Calculated properties

LuNiPb [P6₃mc, #186], at 4 GPa by optB88-vdW => DOS within ~0.2 eV of EF 0.726 states/eV per atom
CdIrSn₂ [Cmcm, #63] by rMGGAC => DOS within ~0.2 eV of EF 0.310 states/eV per atom
ordered NbS₁.₅Te₀.₅, freestanding sheet, +1.6% uniaxial strain along the shortest lattice vector, other dimensions fixed by r2SCAN => DOS within ~0.2 eV of EF 0.731 states/eV per atom, strain energy 2.142 meV/atom, uniaxial stress (tension positive) 1.423 N/m
W₂Co₂NiRh [C2, #5] by r2SCAN+SOC => DOS within ~0.2 eV of EF 0.960 states/eV per atom
BaPbRu₂O₆ [P3m1, #156] by vdW-DF2 => DOS within ~0.2 eV of EF 0.711 states/eV per atom
Nb₂Se [P4/nmm, #129], (001) in-plane biaxial strain of +2%, no out-of-plane cell relaxation by r2SCAN+D3(BJ) => DOS within ~0.2 eV of EF 0.577 states/eV per atom, strain energy 16.68 meV/atom, mean biaxial stress (tension positive) 6.827 GPa
Au2AlBO4 [I-4], on the lattice of Ag2AlBO4 by TPSS => DOS within ~0.2 eV of EF 0.471 states/eV per atom
PtCuGaMg [F4̄3m, #216] by mBEEF => DOS within ~0.2 eV of EF 0.285 states/eV per atom, Fermi-surface average of vF 11.11 10⁵ m/s
LuAgSi [P6̄2m, #189], under +2.25% shear between [11̄00] and [112̄0] by revTPSS => DOS within ~0.2 eV of EF 0.151 states/eV per atom
Ti₂N₂Se [P6₃/mmc, #194], constrained to the Hf₂N₂Se lattice by SCAN => DOS within ~0.2 eV of EF 0.161 states/eV per atom
B2 NiTi [Pm-3m] by r2SCAN-L => DOS within ~0.2 eV of EF 1.380 states/eV per atom, Fermi-surface average of vF 3.363 10⁵ m/s
YCo2NiGa4 [R-3m], -0.5% uniaxial strain along [0001] by HSE06 => DOS within ~0.2 eV of EF 0.371 states/eV per atom, strain energy 0.188 meV/atom, uniaxial tensile stress (negative in compression) -0.725 GPa
Mo2RhPt [Cmmm], +2.25% shear strain between [100] and [010] by r2SCAN => DOS within ~0.2 eV of EF 0.677 states/eV per atom, Fermi-surface average of vF 4.921 10⁵ m/s, strain energy 4.517 meV/atom, shear stress 4.345 GPa
Li₈Hg [I4/mmm, #139] by HSE12s (remark: doubtful: the k-mesh, or the interpolation on it, may be too coarse) => DOS within ~0.2 eV of EF 0.344 states/eV per atom
Ti₅Mo₃ [P4/mmm, #123], -1.5% strain applied along the [001] axis by LAK => DOS within ~0.2 eV of EF 1.462 states/eV per atom
Pd₃Ag₂ [P4/mmm, #123], -1% biaxial strain parallel to (001) by r2SCAN+SOC => DOS within ~0.2 eV of EF 0.708 states/eV per atom
Ru₄AuGa₅ [P4/mmm, #123] by AM05 => DOS within ~0.2 eV of EF 0.575 states/eV per atom
Cs₂HgF₆ [Fm3̄m, #225] by LDA => DOS within ~0.2 eV of EF 1.004 states/eV per atom
WPd₂NiGe₂ [P4̄m2, #115], at 12 GPa by WC => DOS within ~0.2 eV of EF 0.986 states/eV per atom
PtCoPb₂O₆ [R3̄, #148] by HSE06 => DOS within ~0.2 eV of EF 0.356 states/eV per atom, spin polarization near the Fermi level -0.88 %, maximum spin magnetic moment on a single atom 2.726 Bohr magnetons
YbScRh2Te2 [P-4m2], +1% biaxial strain in the (001) plane by r2SCAN (remark: doubtful: two programs disagree under PBEsol) => DOS within ~0.2 eV of EF 0.548 states/eV per atom, strain energy 2.312 meV/atom
V₃SnC [Cmcm, #63] by vdW-DF-C09 => DOS within ~0.2 eV of EF 0.786 states/eV per atom
PtRhCo₈ [P4/m, #83], (001) in-plane biaxial strain of +3%, no out-of-plane cell relaxation by PBEsol => DOS within ~0.2 eV of EF 1.230 states/eV per atom, spin polarization near the Fermi level -71.64 %, maximum spin magnetic moment on a single atom 1.752 Bohr magnetons, mean biaxial stress (tension positive) 13.37 GPa
TaMnNi₂ [P4/mmm, #123] by HSE06 => DOS within ~0.2 eV of EF 0.213 states/eV per atom, spin polarization near the Fermi level -85.80 %, maximum spin magnetic moment on a single atom 3.057 Bohr magnetons
Rh₄NiCu₅ [P3m1, #156], +1% biaxial strain parallel to (0001) by HSE06 => DOS within ~0.2 eV of EF 0.414 states/eV per atom, spin polarization near the Fermi level -10.09 %, maximum spin magnetic moment on a single atom 1.200 Bohr magnetons
La₆GeAs₂ [Amm2, #38] by r2SCAN (remark: doubtful: the cells may differ in a second way, such as a distortion that only some of them made, so their differences needn't come from the stated change) => DOS within ~0.2 eV of EF 1.185 states/eV per atom
beta-MnO₂, +1.5% biaxial strain parallel to (001) by LDA => DOS within ~0.2 eV of EF 0.269 states/eV per atom, maximum spin magnetic moment on a single atom 2.611 Bohr magnetons [observed: unstrained MnO2 (rutile, P42/mnm): ordered moment 2.34 μB (for Mn, neutron scattering)]
CaSc₂TiP₄ [P2/m, #10] by HSE06 => DOS within ~0.2 eV of EF 0.099 states/eV per atom
Tm2O2Se [P-3m1], on the lattice of Tm2O2S by PBEsol+SOC => DOS within ~0.2 eV of EF 2.761 states/eV per atom, maximum spin magnetic moment on a single atom 1.559 Bohr magnetons, max. abs. orbital moment on a single atom 2.548 Bohr magnetons
V₅Mn₄Cu [P4/mmm, #123], constrained to the Ti₅Mn₄Cu lattice by vdW-DF-cx => DOS within ~0.2 eV of EF 0.673 states/eV per atom
CoPt₄ [I4/mmm, #139], +1.6% biaxial strain parallel to (001) by vdW-DF-cx => DOS within ~0.2 eV of EF 1.451 states/eV per atom, spin polarization near the Fermi level -9.00 %, maximum spin magnetic moment on a single atom 1.853 Bohr magnetons
Y₄AuZn [P4/mmm, #123], +1.2% biaxial strain parallel to (001) by PBEsol => DOS within ~0.2 eV of EF 1.549 states/eV per atom, strain energy 1.959 meV/atom, mean biaxial stress (tension positive) 0.841 GPa